Computed values

Task: estimate the MS-B86bl result for Co3MoW2 [Pmm2] (under an applied pressure of 3 GPa).
Answer: density of states within about 0.2 eV of the Fermi energy 1.097 states/eV per atom

Task: estimate the r2SCAN+rVV10 result for C6H12N2PdS4 [P-1].
Answer: hole effective mass (harmonic mean over directions) 2.770 m_e

Q: What does r2SCAN+D3(BJ) give for C5H4N2O2 [P21/m] (-2% uniaxial strain along [010])?
A: The total energy per atom referenced to zero strain is 0.308 meV/atom and the uniaxial stress σ (positive in tension) is -0.532 GPa.

Q: What does HSE06 give for BaLaO6Ti2 [P4/mmm]?
A: The density of states within about 0.2 eV of the Fermi energy is 0.161 states/eV per atom.

Q: What does r2SCAN give for Mg4Pt2GaSn [P-6m2]?
A: The formation energy per atom is -0.7 eV/atom.

Q: What does PET-OMAD-S (machine-learned potential) give for BMg2N3Zn [I4/mmm]?
A: The C44 is 35.04 GPa, the Hill-averaged Poisson ratio is 0.307, the speed of sound (longitudinal, polycrystalline) is 7.197 km s⁻¹, the aggregate shear-wave velocity VS is 3.797 km s⁻¹ and the Debye temperature from elastic wave velocities is 577.6 K.

Q: What does EAM (force field) give for Ag4Cu5 [I4/mmm] (remark: doubtful: it relaxed to a cell whose proportions differ from the given one's by over 8%; without LO-TO splitting)?
A: The top zone-centre optical mode is 230 cm^-1.

Q: What does PBEsol give for Mn5Ni [Amm2]?
A: The volume per atom is 10 Å³/atom.

Task: estimate the PBEsol result for ordered Sr0.5Ca0.5Cu2O3 [Pmm2].
Answer: formation energy per atom -1.4 eV/atom

Q: What does r2SCAN give for inverse Heusler CoFe2Ge (-1% (110) biaxial strain)?
A: The net magnetic moment μ is 1.5 μB per atom.
Experimentally, unstrained CoFe2Ge (F-43m) has a saturation moment per atom of 1.25 μB (polycrystal, 5 K, SQUID magnetometry at 5 T).

Q: What does BEEF-vdW give for BInPSb [P3m1]?
A: The wavenumber of the lowest-lying optical phonon at the Brillouin zone centre (negative if imaginary) is 56.53 cm^-1.

Q: What does r2SCAN+D3(BJ) give for Bi4Sb2Te9 [Cm]?
A: The formation energy per atom is -0.2 eV/atom.

Q: What does HSE06 give for Br6I3LiRb2 [C2/m]?
A: The average distance from the Li site to its 14 nearest neighbors is 4.109 Å.

Q: What does MACE-MPA-0 (machine-learned potential) give for AsCrTi [P-62m]?
A: The formation energy per atom is -0.6 eV/atom.

Q: What does HSE06 give for 21H-CSi (-1% (0001) biaxial strain)?
A: The calculated VBM–CBM gap is 2.4 eV.
Measurements on unstrained CSi (4H, P63mc) find a band gap of 3.23 eV (approximate).

Q: What does optB86b-vdW give for Cu4Ni2Pt [P-1]?
A: The density of states within about 0.2 eV of the Fermi energy is 0.722 states/eV per atom.

Task: estimate the LDA result for AlMo5TaTi [I4mm].
Answer: density of states within about 0.2 eV of the Fermi energy 0.894 states/eV per atom

Q: What does r2SCAN give for Ga2OTi6 [Fm-3m]?
A: The bulk elastic modulus is 146 GPa.

Task: estimate the r2SCAN result for AgH7In2 [R-3m].
Answer: calculated VBM–CBM gap 0.0 eV

Task: estimate the HSE06 result for C2Ge3Pb [P3m1] (at the lattice parameters of SnGe3C2).
Answer: density of states within about 0.2 eV of the Fermi energy 0.103 states/eV per atom

Q: What does HISS give for TaW4 [I4/m]?
A: The density of states within about 0.2 eV of the Fermi energy is 0.272 states/eV per atom.

Q: What does SCAN give for NaGaS2 [I-42d]?
A: The me* is 0.31 m_e.

Q: What does TM give for LaTlInAsSe4 [P2/m]?
A: The formation energy per atom is -0.7 eV/atom.

Task: estimate the SevenNet-l3i5+D3(BJ) (machine-learned potential) result for ordered AlTe0.25Se0.5S0.25 [P3m1].
Answer: wavenumber of the lowest-lying optical phonon at the Brillouin zone centre (negative if imaginary) 17.27 cm^-1